{"formula": "monoclinic Si5 Sn2", "sg": "#12", "case": "(001)-oriented surface, H-terminated 9.2 Å slab", "xc": "PBEsol", "E_vac − E_VBM [eV]": 4.56}
{"formula": "BaSrTe2", "sg": "R-3m", "case": "(10-10) surface, 8.3 Å film", "xc": "r²SCAN", "E_vac − E_VBM [eV]": 4.06}
{"formula": "tetragonal B1 Cu1 O2", "sg": "#122", "case": "(110)-oriented surface, 12.2 Å thick", "xc": "HSE06", "E_vac − E_VBM [eV]": 5.76}
{"formula": "tetragonal Ba2 Fe1 O6 Sr1", "sg": "#87", "case": "(100)-oriented surface, 5.9 Å thick", "xc": "HSE06", "E_vac − E_VBM [eV]": 4.67}
{"formula": "rhombohedral Hf1 P2 Sr1", "sg": "#160", "case": "(112̄0)-oriented surface, 5.7 Å thick", "xc": "HSE06", "E_vac − E_VBM [eV]": 3.80}
{"formula": "rhombohedral Au1 N1 Sr2", "sg": "#166", "case": "(112̄0)-oriented surface, 7.6 Å thick", "xc": "PBEsol", "E_vac − E_VBM [eV]": 2.70}
{"formula": "tetragonal ordered ZnS₀.₄Se₀.₂Te₀.₄", "sg": "#119", "case": "(100)-oriented surface, 8.1 Å thick", "xc": "HSE06", "E_vac − E_VBM [eV]": 5.68}
{"formula": "AlSiP3", "sg": "Pnma", "case": "(001) surface, 9.1 Å film", "xc": "LDA", "E_vac − E_VBM [eV]": 5.32}
{"formula": "monoclinic ordered Ga₀.₅Al₀.₅As₀.₂₅Sb₀.₇₅", "sg": "#8", "case": "(010)-oriented surface, 8.5 Å thick", "xc": "rMS-RPBEl", "E_vac − E_VBM [eV]": 4.80}
{"formula": "monoclinic Bi2 Ca1 O4", "sg": "#12", "case": "(110)-oriented surface, 13.3 Å thick", "xc": "PBEsol", "E_vac − E_VBM [eV]": 5.57}
{"formula": "monoclinic Cl2 Sn1", "sg": "#12", "case": "isolated sheet, layer count 2", "xc": "r²SCAN+rVV10", "remark": "doubtful: the cells may differ in a second way, such as a distortion that only some of them made, so their differences needn't come from the stated change", "E_vac − E_VBM [eV]": 6.50, "measured": "Cl2 Sn1 (Pnma): ionisation energy = 6.6 eV (film, UPS)"}
{"formula": "In1 O4 V1", "case": "(001)-cut slab, slab thickness of about 7 Å", "xc": "r²SCAN", "E_vac − E_VBM [eV]": 6.68}
{"formula": "orthorhombic ordered In₀.₅Ga₀.₅P₀.₅As₀.₅", "sg": "#25", "case": "(010)-oriented surface, 6.1 Å thick", "xc": "HSE06", "E_vac − E_VBM [eV]": 5.28}
{"formula": "tetragonal Cl1 Mo1 O5 P1 Rb1", "sg": "#129", "case": "(100)-oriented surface, 9.7 Å thick", "xc": "r²SCAN", "E_vac − E_VBM [eV]": 5.56}
{"formula": "orthorhombic La1 O1 S1", "sg": "#64", "case": "(110)-oriented surface, 10.7 Å thick", "xc": "PBEsol", "E_vac − E_VBM [eV]": 3.54}
{"formula": "monoclinic Ca5 O6 Zn1", "sg": "#12", "case": "(010)-oriented surface, 5.0 Å thick", "xc": "PBEsol", "E_vac − E_VBM [eV]": 3.00}
{"formula": "K3BiO4", "sg": "P-1", "case": "(010) surface, 12.3 Å film", "xc": "HSE06", "E_vac − E_VBM [eV]": 6.02}
{"formula": "tetragonal K1 Se2 Tl1", "sg": "#140", "case": "(100)-oriented surface, 12.0 Å thick", "xc": "HSE06", "E_vac − E_VBM [eV]": 6.18}
{"formula": "BaPtTe", "sg": "P63/mmc", "case": "(11-20) surface, 9.2 Å film", "xc": "MGGAC", "E_vac − E_VBM [eV]": 3.28}
{"formula": "Cs2Li3At5", "sg": "C2/m", "case": "(010) surface, 4.8 Å film", "xc": "HSEsol", "E_vac − E_VBM [eV]": 6.51}
{"formula": "tetragonal ordered GaP₀.₂As₀.₄Sb₀.₄", "sg": "#119", "case": "(100)-oriented surface, 8.2 Å thick", "xc": "PBEsol", "E_vac − E_VBM [eV]": 4.65}
{"formula": "Be2Zn3SSe4", "sg": "I-4m2", "case": "(100) surface, 7.6 Å film", "xc": "PBEsol", "E_vac − E_VBM [eV]": 5.59}
{"formula": "rhombohedral ordered In₀.₄Ga₀.₆As₀.₂Sb₀.₈", "sg": "#160", "case": "(112̄0)-oriented surface, 6.6 Å thick", "xc": "PBEsol", "E_vac − E_VBM [eV]": 4.68}
{"formula": "tetragonal Au1 C2 Na1", "sg": "#123", "case": "(110)-oriented surface, 13.1 Å thick", "xc": "PBEsol+D3", "E_vac − E_VBM [eV]": 5.58}